Benchmark for C6H14N4O8S2 (Cc)

### Volume
| source | value | notes |
|---|---|---|
| r2SCAN+rVV10 | 8.46 Å³/atom | calculated |
| measured | 8.63 Å³/atom | 150 K, diffraction |